HSE06 run on HfTi2Pd4Sb4 (No. 40) finished: calculated band gap = 0.9 eV
r2SCAN run on Pt2Al3 (No. 164), +0.75% shear deformation between [0001] and [1-100] finished: mean distance to the nearest neighbour = 2.510 Å, shortest distance from Pt to its first shell of neighbours = 2.493 Å, longest distance from Pt to its first shell of neighbours = 2.983 Å
PBEsol run on In3CuO (No. 127) (remark: without LO-TO splitting) finished: highest zone-center phonon frequency = 184 cm-1
GLLB-SC run on Cs2LiNF6 (No. 225), at a pressure of 6 GPa finished: mean electron effective mass = 3.47 m_e
r2SCAN+rVV10 run on L12 VPt3 finished: density of states within about 0.2 eV of the Fermi level = 0.950 states/eV per atom, mean Fermi velocity = 2.932 10⁵ m/s, spin polarisation near the Fermi level = 63.74 %, largest spin moment on one atom = 1.674 μB; vs experiment: VPt3 (phase not stated): ordered moment = 1 μB (for V, 1.7 K, atomically ordered)
PET-OMat-S (machine-learned potential) run on Pt3Cu4 (No. 160), (0001) plane strained biaxially by +1% finished: energy relative to the unstrained cell = 2.751 meV/atom, mean in-plane stress, positive in tension = 3.138 GPa
r2SCAN+rVV10 run on AgWP2S6 (No. 13) finished: formation energy = -0.4 eV/atom
PET-OMAD-S (machine-learned potential) run on Ta5W2 (I4/mmm) (remark: without LO-TO splitting) finished: highest zone-center phonon frequency = 183 cm-1
r2SCAN run on Ca5Cd4Sn (No. 123), at the lattice parameters of Ca5In4Sn finished: mean distance to the nearest neighbour = 3.319 Å, mean distance from the Cd site to its 14 nearest neighbours = 3.543 Å
LAK run on CoNiAs (No. 129) finished: calculated band gap = 0.0 eV
GFN1-xTB (tight binding) run on W6AgSe8 (No. 148) finished: density of states within about 0.4 eV of the Fermi level = 0.592 states/eV per atom
LDA run on Ir3CuZn4 (No. 65) (remark: doubtful: it includes the strain energy of another functional's geometry) finished: energy relative to the I4/mmm order = 1.793 meV/atom
r2SCANh run on Ge2Bi2S5 (No. 164) finished: calculated band gap = 1.1 eV
PBEsol run on CoCu11 (No. 12) finished: volume = 11 Å³/atom
r2SCAN run on Nb2C (P-3m1), +1.5% biaxial strain in the (10-10) plane finished: lattice constant c = 5.055 Å, density = 7.621 g/cm³, mean distance to the nearest neighbour = 2.187 Å, shortest distance from C to its first shell of neighbours = 2.187 Å, longest distance from C to its first shell of neighbours = 2.216 Å, strain normal to the (10-10) plane = -1.174 %; vs experiment: unstrained Nb2C (Mo2C type, P-3m1): a = 3.122, c = 4.964 Å, density = 7.85 g/cm³ (x-ray)
OFR2 run on Sc4Fe2O (No. 139) finished: density of states within about 0.2 eV of the Fermi level = 0.974 states/eV per atom, spin polarisation near the Fermi level = -27.22 %, largest spin moment on one atom = 2.055 μB
MS2 run on Sn2Pb2SeTe3 (No. 65), at a pressure of 2 GPa finished: calculated band gap = 0.0 eV
r2SCAN+D3(BJ) run on demicheleite-(I) (bismuth thioiodide) finished: lattice constant a = 8.601 Å, lattice constant b = 4.173 Å, lattice constant c = 10.39 Å, density = 6.551 g/cm³, mean distance to the nearest neighbour = 2.799 Å; vs experiment: a = 8.46, b = 4.14, c = 10.15 Å (diffraction, on the paper's own axes), density = 6.6 g/cm³ (paraelectric phase I)
PBEsol run on CsMnBr3 (caesium manganese bromide) (No. 194), (0001) plane strained biaxially by -2% (remark: not the ground state) finished: strain normal to the (0001) plane = 0.638 %
PBEsol run on Ca3CrN3 (No. 63) finished: density of states within about 0.4 eV of the Fermi level = 0.422 states/eV per atom, spin polarisation near the Fermi level = 28.85 %, largest spin moment on one atom = 0.482 μB
AM05 run on CaMg (No. 62) (remark: doubtful: it includes the strain energy of another functional's geometry) finished: formation energy = 0.0 eV/atom
r2SCAN-L run on CaNi2Sb2 (No. 12) finished: density of states within about 0.2 eV of the Fermi level = 0.490 states/eV per atom
r2SCAN run on β-silver bismuth diselenide, at a pressure of 1.5 GPa finished: median energy of the optical transitions = 2.619 eV
EAM (force field) run on Co3PdNi4 (No. 12) finished: lowest optical phonon at the zone centre (negative if imaginary) = 110.0 cm⁻¹